hybrid DFT (HSE06) gives GeHf2O8Sn (I-4m2) ([110]–[001] shear strain: +0.75%) a theoretical direct gap E_g,dir of 5.096 eV.
PBE0 gives La4O12Ti3 (R-3) a theoretical direct gap E_g,dir of 5.266 eV. When it is measured, the band gap is 3.95 eV (powder, diffuse reflectance onset).
r²SCAN+D3(BJ) gives C56H62Ge2 (P-1) a theoretical direct gap E_g,dir of 1.440 eV.
HSE06+D3(BJ) gives C8H32N4O16P4 (I-4) (at 4 GPa) a theoretical direct gap E_g,dir of 7.809 eV and a hole effective mass m_h* harmonically averaged over directions of 5.464 m0.
HSEsol gives SbAs5S3Se6 (Cm) a theoretical direct gap E_g,dir of 0.984 eV.
hybrid DFT (HSE06) predicts that Hg2MgTe4Zn (I-42m) (+1% equibiaxial strain in (001)) has a theoretical direct gap E_g,dir of 1.134 eV, an elastic strain energy of 0.912 meV per atom and an average in-plane stress (σ_xx + σ_yy)/2 (tensile > 0) of 0.456 GPa.
B1WC gives C10H8BrP3O2 (P21/m) a theoretical direct gap E_g,dir of 3.385 eV.
hybrid DFT (HSE06) predicts that Sc2Se2Te (Immm) has a theoretical direct gap E_g,dir of 2.105 eV and a hole effective mass m_h* harmonically averaged over directions of 0.250 m0.
DFT (r2SCAN) predicts that HfRb4S4 (I-42m) (at 2 GPa) has a theoretical direct gap E_g,dir of 3.342 eV.
hybrid DFT (HSE06) predicts that F5GaSn (C2/c) has a theoretical direct gap E_g,dir of 4.992 eV and a median ħω of optical transitions of 9.220 eV.
hybrid DFT (HSE06) predicts that Ge6Si5Sn3 (R3m) has a theoretical direct gap E_g,dir of 0.286 eV.
LDA+U predicts that rock-salt zinc oxide (uniaxial strain ε = +1.5% along [001]) has a theoretical direct gap E_g,dir of 3.203 eV. Experimentally, unstrained ZnO (wurtzite, P63mc) has a band gap of 3.37 eV (bulk).